crystal, symmetry, system, method, volume per atom [Å³/atom], measured
ScBr3, P63/mmc, -, r2SCAN+rVV10, 35, -
Rb2Ir3O8, R-3m, -, r2SCAN meta-GGA, 16, -
LaYTe3, Pnma, -, HSE06 hybrid DFT, 32, -
Cs2Bi2O5, P1, -, r2SCAN meta-GGA, 23, -
La3Tl, Pm-3m, -, r2SCAN meta-GGA, 33, volume 32.39 Å³/atom (diffraction)
Ti5C4O, R-3m, -, r2SCAN meta-GGA, 10, -
Nb2Pd, Fmmm, -, r2SCAN+rVV10, 17, -
MgHg2CdS4, I-42m, -, HSEsol, 24, -
Ba2Zn2(AsO4)2(TeO3), P21/c, -, PBE0, 16, -
Co3GaSnS2, R-3m, -, r2SCAN+rVV10, 14, -
Tb2Rh3Ge, R-3m, -, r2SCAN meta-GGA, 18, -
Cu3VTeS3, R3m, -, r2SCAN meta-GGA, 21, -
Sc3BeSi3, Imm2, -, r2SCAN meta-GGA, 17, -
Hf2MnCo5B2, P4/mbm, -, r2SCAN meta-GGA, 11, -
Ca7Pd8GaTe8O48, P1, -, r2SCAN meta-GGA, 13, -
BaPbP, P4/nmm, -, r2SCAN meta-GGA, 34, -
Nb5SiB2, I4/mcm, -, r2SCAN meta-GGA, 14, -
Y3Ga4, Immm, -, r2SCAN meta-GGA, 23, -
PrIrSb, Pnma, -, r2SCAN meta-GGA, 23, -
Ba24Sr7CaO32, R3m, -, r2SCAN0, 20, -
ScCoGe, Pnma, -, r2SCAN meta-GGA, 15, -
Pt3Se4, R-3m, -, r2SCAN+D4, 20, -
Sr2Mg17H, C2, without spin polarization, r2SCAN meta-GGA, 24, -
Bi24AuSb7S48, P1, -, r2SCAN+rVV10, 26, -
Mg3Te2Se, Cc, -, r2SCAN+rVV10, 31, -
Zr5TaC6, C2/m, -, r2SCAN+rVV10, 13, -
InSb3Te6, R3m, -, HSE06+D3, 30, -
Co4Zn, I4/m, -, r2SCAN meta-GGA, 11, -
BaAg2Sn2, I4/mmm, -, r2SCAN meta-GGA, 27, volume 26.26 Å³/atom (diffraction)
RaGaAlSe4, P4/nbm, -, r2SCAN+rVV10, 30, -
ScNi5, P6/mmm, -, r2SCAN meta-GGA, 12, volume 12.34 Å³/atom (diffraction)
Ca16VSi7O32, P1, -, r2SCAN meta-GGA, 12, -